Simulation summary

Q: What does r2SCAN give for GeMg4O5 [I4/mmm]?
A: The formation energy is -2.44 eV/atom.

Q: What does r2SCAN give for LaSiBi$_2$ [P4/mmm]?
A: The elastic constant C44 is 25.75 GPa, the Poisson's ratio (Hill average) is 0.343, the longitudinal speed of sound in a polycrystal is 3.167 km/s, the transverse speed of sound in a polycrystal is 1.549 km/s and the elastic Debye temperature is 170.8 K.

Q: What does PET-OMAD-S+D3(BJ) (machine-learned potential) give for CS2 [P42/mnm] (+2.25% biaxial strain in the (001) plane, other dimensions held) (remark: doubtful: it relaxed to a cell whose proportions differ from the given one's by over 8%; without LO-TO splitting)?
A: The highest zone-center phonon is 1516 cm-1.
Measurements on unstrained CS2 (Cmce) find a highest zone-centre phonon of 1530 cm⁻¹ (ATR infrared).

Task: estimate the TPSS result for AuRbS$_2$ [Cmcm].
Answer: electron effective mass 0.64 m_e

Q: What does B3LYP give for ScLuO$_3$ [R3m]?
A: The computed smallest direct gap is 5.400 eV.

Task: estimate the r²SCAN+SOC result for Zn$_4$CuRh [C2/m].
Answer: density of states within about 0.2 eV of the Fermi level 0.323 states/eV per atom

Task: estimate the HSE06 result for HgPb$_3$Te$_4$ [P$\bar{4}$3m] (remark: doubtful: the gap is so narrow that the bands may be crossed or inverted).
Answer: computed smallest direct gap 1.328 eV

Q: What does r2SCAN give for Sn$_3$TiS$_8$ [R$\bar{3}$m] (under biaxial strain of +2% in the (11$\bar{2}$0) plane, other dimensions fixed)?
A: The mean distance to the nearest neighbour is 2.525 Å, the shortest distance from Ti to its first shell of neighbours is 2.484 Å and the longest distance from Ti to its first shell of neighbours is 2.491 Å.

Q: What does HSE12 give for chalcopyrite MgGeP$_2$ (biaxial ε$_∥$ = +1%, (001) plane)?
A: The computed band gap is 2.24 eV.
In the lab, unstrained MgGeP2 (sphalerite, F-43m) shows a band gap of 2.0 eV.

Task: estimate the OFR2 result for Bi2Te3-type In$_2$Te$_3$ [R$\bar{3}$m] (+1.5% [11$\bar{2}$0] uniaxial strain).
Answer: density of states within about 0.2 eV of the Fermi level 0.259 states/eV per atom

Task: estimate the r2SCAN result for NiZrGeAs [P4/nmm] (+2.25% shear strain between [110] and [001]).
Answer: density of states within about 0.2 eV of the Fermi level 0.597 states/eV per atom, spin polarisation near the Fermi level -53.23 % and largest spin moment on one atom 0.270 μB

Q: What does HSE06+BSE give for AgLiC$_2$ [P$\bar{6}$m2] (biaxial ε$_∥$ = +3%, (0001) plane)?
A: The binding energy of the lowest direct exciton is 0.498 eV, the energy of the lowest bright exciton is 3.026 eV and the refractive index at 589 nm with excitons is 2.345.

Task: estimate the PBEsol result for Co$_4$FeZr [F$\bar{4}$3m].
Answer: density of states within about 0.2 eV of the Fermi level 1.092 states/eV per atom, spin polarisation near the Fermi level -63.81 %, largest spin moment on one atom 2.755 μB, magnetocrystalline anisotropy (positive for an easy axis) 0.000 meV/atom, magnetocrystalline anisotropy per volume (positive for an easy axis) 0.000 MJ/m³ and orbital moment of the most magnetic element 0.077 μB

Task: estimate the GLLB-SC result for GaHgCsF$_6$ [P312].
Answer: electron effective mass 1.06 m_e

Task: estimate the HSE06 result for CuNaI$_6$ [P$\bar{1}$] (cell parameters taken from NaAuI$_6$).
Answer: computed smallest direct gap 0.937 eV, shear modulus (Hill average) 2.36 GPa, Young's modulus (Hill average) 5.83 GPa, Poisson's ratio (Hill average) 0.235, longitudinal speed of sound in a polycrystal 1.361 km/s and transverse speed of sound in a polycrystal 0.801 km/s

Task: estimate the rSCAN result for ZnSiN$_2$ [R$\bar{3}$m] (cell parameters taken from ZnCN$_2$).
Answer: density of states within about 0.2 eV of the Fermi level 0.116 states/eV per atom